Simulation summary

With DFT (PBEsol), we obtain for orthorhombic ordered Sn0.5Ge0.5TiO4 (space group Pmmm) (uniaxial strain ε = +0.8% along [001]) a CBM effective mass of 0.52 mₑ.
With PET-OMAD-S (machine-learned potential), we obtain for tetragonal OsTcO6 (space group P4/mmm) (uniaxial strain ε = +1% along [001]) a total energy per atom referenced to zero strain of 2.171 meV atom⁻¹ and a uniaxial stress σ (positive in tension) of 5.346 GPa.
With DFT (PBEsol), we obtain for hexagonal Ni (space group P63/mmc) a total magnetic moment per atom of 0.62 μB per atom. Measurements on Ni (Fm-3m) find a saturation moment per atom of 0.62 μB (ground state).
With MACE-MPA-0 (machine-learned potential), we obtain for rhombohedral ordered In0.5Ga0.5AlSe3 (space group R3) a C44 of 13.54 GPa, a Poisson's ratio from the Hill-averaged bulk and shear moduli of 0.366, a longitudinal sound speed in the polycrystalline material of 3.971 km s⁻¹, a polycrystalline transverse sound velocity of 1.825 km s⁻¹ and a θD^el of 216.5 K.
Calculations on orthorhombic Ba3ZrTi2O9 (space group Cmm2) (under biaxial strain of +0.8% in the (100) plane) with r2SCAN meta-GGA yield a maximum distance from Zr to its first-shell neighbors of 2.122 Å and a lattice strain Δd/d0 of the (100) planes of -0.435 %.
Calculations on trigonal ZrSe2 (space group P-3m1) with PBE+D3(BJ) yield a lowest q = 0 optical phonon frequency ν_opt (minus sign if imaginary) of 111.7 cm-1.
With DFT-LDA, we obtain for monoclinic InAlGaP3 (space group Cm) a CBM effective mass of 0.22 mₑ.
Calculations on an ultrathin sheet of GeBi2Te4 (+2% uniaxial strain along the shortest lattice vector) with r2SCAN meta-GGA (remark: doubtful) yield an ionization potential (IP) of 4.78 eV.
With DFT-LDA, we obtain for YTaO4 (space group Pbcn) a computed smallest valence-to-conduction band gap at the same k-point of 3.115 eV. Measurements on YTaO4 (C2/c) find an optical gap of 5.0 eV (single crystal, absorption edge from Tauc plots of polarized transmittance).
With DFT-LDA, we obtain for trigonal PbSi3C3Sn (space group P3m1) (remark: doubtful) a mean density of states in a window of roughly ±0.2 eV centred on EF of 0.212 states/eV per atom.
With DFT (PBEsol), we obtain for beta-Si3N4 (under biaxial strain of -0.5% in the (0001) plane) (remark: doubtful) a CBM effective mass of 0.49 mₑ. As measured, Si3N4 (amorphous) has an electron mass of 0.5 m_e (film, approximate value).
With SevenNet-l3i5 (machine-learned potential), we obtain for tetragonal CSi9 (space group I-4) an E_form of 0.10 eV per atom.
Calculations on trigonal Tl4V2O7 (space group P-3m1) (uniaxial strain ε = +1% along [1-100]) with r2SCAN meta-GGA yield a direction-averaged hole mass mh (harmonic mean) of 0.721 mₑ.
Calculations on trigonal In4ScAlAs5N (space group P3m1) with DFT (PBEsol) yield a V/N of 24.9 Å³/atom.
With PET-MAD-S 1.6 (machine-learned potential), we obtain for tetragonal ZrNbN2 (space group P4/mmm) (uniaxial strain ε = +1.5% along [100]) a total energy per atom referenced to zero strain of 1.813 meV atom⁻¹ and a uniaxial stress σ (positive in tension) of 3.265 GPa.
Calculations on Ag with DFT (PBE) yield a C44 of 41.52 GPa, a Poisson's ratio from the Hill-averaged bulk and shear moduli of 0.362, a longitudinal sound speed in the polycrystalline material of 3.560 km s⁻¹, a polycrystalline transverse sound velocity of 1.655 km s⁻¹ and a θD^el of 212.3 K. Experimentally, Ag (Fm-3m) has a C44 of 46.1 GPa (single crystal), a Poisson's ratio of 0.37 (polycrystal, 295 K), a longitudinal speed of sound of 3.6 km/s (isotropic), a transverse speed of sound of 1610 m/s (298 K) and a Debye temperature of 215 K (representative value).
With DFT (PBE), we obtain for monoclinic Ti2ZrMoSi4 (space group Pm) (+3.6% axial strain along [100] at fixed cross-section) a computed Eg of 0.00 eV.
With r2SCAN meta-GGA, we obtain for Sr2FeO3F (space group P4/nmm) (no spin) (remark: doubtful: it includes the strain energy of another functional's geometry) an energy difference E − E(FM start) of 1487 meV per Fe atom.
With r2SCAN meta-GGA, we obtain for orthorhombic ordered Hf0.5Ti0.5O2 (space group Pmn21) a direction-averaged hole mass mh (harmonic mean) of 2.024 mₑ.
With SCAN, we obtain for Ga3AlAs4 (space group I-42m) (+2% uniaxial strain along [100]) a direction-averaged hole mass mh (harmonic mean) of 0.132 mₑ.
With r2SCAN+rVV10, we obtain for trigonal Ga2AlN2Sb (space group P3m1) an a of 3.126 Å, a unit-cell edge length c of 11.46 Å, a calculated density of 5.412 g/cm^3 and a mean distance to the closest neighbouring atom of 2.065 Å.
Calculations on orthorhombic Pt3Zn3Sn2 (space group Pmm2) (uniaxial strain ε = -2.4% along [100]) with PET-OMat-S (machine-learned potential) yield a total energy per atom referenced to zero strain of 1.783 meV atom⁻¹ and a uniaxial stress σ (positive in tension) of -1.203 GPa.
Calculations on TaWN2 (space group Imm2) (+2.25% shear strain between [100] and [001]) with LAK yield a mean density of states in a window of roughly ±0.2 eV centred on EF of 0.344 states/eV per atom and a mean carrier speed at the Fermi energy of 5.404 10⁵ m/s.
With WC, we obtain for Au (under biaxial strain of +1.5% in the (001) plane) a mean density of states in a window of roughly ±0.2 eV centred on EF of 0.295 states/eV per atom and a mean carrier speed at the Fermi energy of 13.17 10⁵ m/s.